Formula  Space group  System  Theory  Remark  Result  experiment
AgAlSe₂ (silver aluminum selenide)  P4̄m2, tetragonal  -  AM05  -  computed minimum direct band gap 0.782 eV  AgAlSe2 (chalcopyrite, I-42d): band gap 2.55 eV
orthorhombic AgCNS  -  under biaxial strain of -1% in the (001) plane  HSE06 hybrid DFT  -  computed minimum direct band gap 3.516 eV  -
CuAuSb₂Se₄  I4̄, tetragonal  -  HSE06 hybrid DFT  -  computed minimum direct band gap 1.008 eV  -
yttrium scandium indium nitride (Y₃Sc₂InN₆)  C2/m, monoclinic  +3.6% uniaxial strain parallel to [010]  DFT-LDA  -  computed minimum direct band gap 0.558 eV  -
Ti-Ir-Mg-Al compound TiIrMgAl  F4̄3m, cubic  lattice parameters set to TiIrZnAl values  HSE06 hybrid DFT  -  computed minimum direct band gap 1.932 eV  -
SnCdCu₂SeSTe₂  Cm, monoclinic  -  HSE06 hybrid DFT  doubtful  computed minimum direct band gap 0.523 eV  -
HP1-silicon disulfide  -  under 8 GPa  r2SCAN50  -  computed minimum direct band gap 5.586 eV  -
Ca₃S₂Se  P3̄m1, trigonal  under biaxial strain of -2.4% in the (101̄0) plane  HSE06 hybrid DFT  -  computed minimum direct band gap 3.782 eV  -
h-boron nitride  -  +1.5% strain along the [11̄00] axis, no transverse cell relaxation  TASK  -  computed minimum direct band gap 6.233 eV  BN (hexagonal layered, P63/mmc): smallest direct gap 6.36 eV (film, 300 K, photocurrent excitation spectroscopy)
ordered PbSnSeS₀.₅Te₀.₅  Cm, monoclinic  under biaxial strain of +1% in the (001) plane  DD-r2SCANH  -  computed minimum direct band gap 0.574 eV  -
Lu₃LaS₄F₄  Imm2, orthorhombic  -  HSE06 hybrid DFT  -  computed minimum direct band gap 3.260 eV  -
BaSrMo2O8  Pm  +1.6% biaxial strain in the (100) plane  HSE06 hybrid DFT  -  computed minimum direct band gap 5.658 eV; ΔE vs. the undeformed cell 1.282 meV per atom; average in-plane normal stress (+ tensile, − compressive) 0.787 GPa  BaSrMo2O8 (alloy, I41/a): band gap 4.71 eV (nanostructure, UV-visible absorption)
barium scandium gold oxide (Ba₂ScAuO₆)  Fm3̄m, cubic  lattice parameters set to Ba₂YAuO₆ values  HSE06 hybrid DFT  -  computed minimum direct band gap 2.579 eV  -
BaSe₃ (barium triselenide)  P4̄2₁m, tetragonal  under 0.5 GPa  optB88-vdW  -  computed minimum direct band gap 1.118 eV  BaSe3 (P-421m) at ambient pressure: smallest direct gap 1.7 eV (powder, optical absorption edge)
Pb₃SnF₄Br₄  Cm, monoclinic  +1.6% strain along the [010] axis, no transverse cell relaxation  HSE06 hybrid DFT  -  computed minimum direct band gap 3.345 eV  -
YNbO₄ (yttrium niobate)  I4₁/amd, tetragonal  [100], [001] shear strain component = +1.5%  HSE06 hybrid DFT  -  computed minimum direct band gap 5.649 eV  unstrained YNbO4 (monoclinic fergusonite, C2/c): band gap 4.55 eV (powder, UV-vis diffuse reflectance)